crystal & space group & case & lab value & method & remark & result \\
\hline
CaSrO$_{4}$ & C2 & - & - & MACE-MPA-0 (machine-learned potential) & - & bulk modulus K 86 GPa \\
3R-NbS$_{2}$ & - & - & - & r2SCAN & - & mean density of states in a window of roughly ±0.2 eV centred on E$_{F}$ 0.922 states/eV per atom; ⟨v$_{F}$⟩ 2.186 10⁵ m/s \\
Ga$_{2}$CuAgO$_{4}$ & P-6m2 & biaxial ε$_{∥}$ = -1.2%, (0001) plane & - & PET-OMat-S (machine-learned potential) & - & strain energy per atom 2.870 meV atom⁻¹; mean biaxial stress (tension positive) -3.301 GPa \\
Mn2Bi & P4/nmm & - & - & PBEsol & not the ground state & mean density of states in a window of roughly ±0.2 eV centred on E$_{F}$ 1.146 states/eV per atom; near-E$_{F}$ spin polarization 8.80 %; C$_{44}$ 34.06 GPa; maximum local spin moment 2.934 μ_B \\
LaNbS4 & P2/c & - & - & r2SCAN & - & E$_{f}$ -1.67 eV/atom \\
Sc3GaO & P63/mmc & - & - & LDA & - & atomic volume 15.6 Å^3/atom \\
SnAu$_{2}$Cu$_{3}$ & C2/m & biaxially strained by -3% in the (010) plane, cell otherwise fixed & - & LDA & doubtful: it relaxed to a cell whose proportions differ from the given one's by over 8% & calculated energy gap 0.00 eV \\
Sn$_{3}$SiO$_{8}$ & R-3 & - & - & rigid-ion Morse (force field) & - & G$_{VRH}$ 111.8 GPa; aggregate Young's modulus Y (VRH) 291.6 GPa; C$_{11}$ 448.6 GPa; C$_{12}$ 188.1 GPa; C$_{13}$ 124.1 GPa; C$_{33}$ 468.1 GPa \\
Mo3S3Se2Te & Cm & - & - & vdW-DF3-opt1 & - & calculated energy gap 0.75 eV \\
Zr3N4 & C2/m & - & Zr3N4 (cubic (c-Zr3N4), I-43d): band gap 1.6 eV & r²SCAN0 & - & calculated minimum direct band gap 2.666 eV \\
RbO$_{2}$Cl & C2/c & - & - & HSE06 & doubtful & electron band mass 1.85 m_0 \\
Ga$_{5}$As$_{4}$Sb & R3m & external pressure of 6 GPa & - & MS2 & - & calculated minimum direct band gap 0.300 eV \\
IrBa$_{3}$O$_{6}$ & C2/m & - & - & PBEsol & not the ground state & frequency of the lowest Γ-point optical mode (negative values denote imaginary frequencies) 68.07 1/cm \\
PdZr$_{6}$Sb & Pm-3 & cell parameters taken from Ti$_{6}$PdSb & - & WC & doubtful & mean density of states in a window of roughly ±0.2 eV centred on E$_{F}$ 0.546 states/eV per atom \\
ScInS2 & R3m & - & - & BLYP & - & atomic volume 24.9 Å^3/atom \\
Zn$_{2}$BeSTe$_{2}$ & P6$_{3}$mc & biaxial ε$_{∥}$ = -1.5%, (11-20) plane & - & r2SCAN & - & atomic volume 23.1 Å^3/atom \\
Zn$_{3}$Cd$_{4}$S$_{5}$Te$_{2}$ & R3m & external pressure of 3 GPa & - & PET-MAD-S 1.6 (machine-learned potential) & without LO-TO splitting & highest Γ-point phonon frequency 338 1/cm \\
NaICl$_{6}$ & R-3 & - & - & PBEsol & - & bulk modulus K 12 GPa \\
rutile SnO2 & P42/mnm & -1.2% biaxial strain in the (100) plane & unstrained SnO2 (P42/mnm): volume 11.92 Å³/atom (diffraction) & r²SCAN+SOC & - & atomic volume 12.0 Å^3/atom \\
Mo$_{3}$WSSe$_{7}$ & P3m1 & - & - & HSE06+D3(BJ) & - & calculated energy gap 1.00 eV \\
Ga$_{3}$P$_{2}$Sb & I-4m2 & biaxial ε$_{∥}$ = +1.6%, (001) plane & Ga3P2Sb (alloy, F-43m): band gap 1.7 eV (film, spectroscopic ellipsometry) & HSE03 & - & calculated energy gap 1.00 eV \\
stannite InZn$_{2}$CuS$_{4}$ & I-42m & +2.4% [110] uniaxial strain & - & HSE06 & - & calculated energy gap 2.01 eV \\
InLi$_{4}$La & Cmmm & - & - & HSE06 & - & elastic Debye temperature θ$_{D}$ 257.6 K \\
Fr2LuInI6 & Fm-3m & - & - & HLE16 & - & average high-frequency dielectric constant 3.208; zero-frequency electronic refractive index (directional average) 1.791; Δn (n$_{e}$ − n$_{o}$) 0.000 \\